crystal  symmetry  case  theory  remark  theoretical band gap [eV]  expt.
Ga3AlAs2Sb2  R3m  +1% uniaxial strain along [1-100]  PBEsol  -  0.0  -
1T-PdSe₂  P3̄m1, #164  -  HISS  -  0.0  PdSe2 (layered pentagonal, Pbca): band gap 0.5 eV (optical transmission and reflection)
MnMo₂W  F4̄3m, #216  -  vdW-DF3-opt2  -  0.0  -
CoIrZrMg  F4̄3m, #216  under biaxial strain of +3% in the (110) plane, other dimensions fixed  HSE06  -  0.0  -
Sr₆Se₃TeS₂  C2/m, #12  cell parameters taken from Ba₆Se₃TeS₂  HSE06  -  3.1  -
BiYNa₂Te₄  P2/m, #10  ε_biax = -1% in the (100) plane  GW (G₀W₀@r2SCAN)  -  2.2  -
Hg₂CuBS₄  I4̄, #82  -  r²SCAN  -  0.4  -
Zn₅SeTe₄  I4̄, #82  -  GW (G₀W₀@r2SCAN)  -  2.4  -
PdGeS₄  P2/m, #10  at 8 gigapascals  rVV10  doubtful: it relaxed to a cell whose proportions differ from the given one's by over 8%  0.0  -
AgLi₂PS₄  I4̄2m, #121  -  LDA  -  1.9  -
Cu2CdTiS2Te2  Fmm2  at 2 GPa  HSE12s  -  1.0  -
hcp Ar  P63/mmc  at 8 GPa  GW (G₀W₀@r2SCAN)  -  13.7  Ar (fcc, Fm-3m) at ambient pressure: band gap 14.19 eV
Sc2PdAu3  P4mm  -  HSE06  -  0.0  -
PdNb₅  Cmmm, #65  ε_biax = +2% in the (010) plane  HSE06  -  0.0  -
Sb₃Al₂AsN₂P₂  Cm, #8  cell parameters taken from In₃Al₂AsN₂P₂  HSE06  -  0.0  -
Al₃InP₂Sb₂  P3m1, #156  -  HSE06  -  1.0  -
InTaO4  Cmmm  +3% biaxial strain in the (001) plane  HSE06  -  3.9  -
TlAuI2  C2/m  -  r²SCAN  -  2.1  -
Si2Ge3C  Cm  -  HSE12s  -  0.0  -
TiO₂  Fd3̄m, #227  -  HSE06  -  3.3  TiO2 (anatase, I41/amd): band gap 3.2 eV
Zn₃CuAgLa  P6̄m2, #187  -  HSE06  -  0.0  -
BaP  Immm  -  HSE06  -  0.9  -
ZnCd₂BeTe₄  R3m, #160  ε_biax = +2% in the (0001) plane  rSCAN  -  1.4  -
monoclinic TiNi  -  +2% strain along [100], no Poisson relaxation  HISS  -  0.0  unstrained TiNi (martensite, P21/m): band gap 0 eV (metallic, no gap)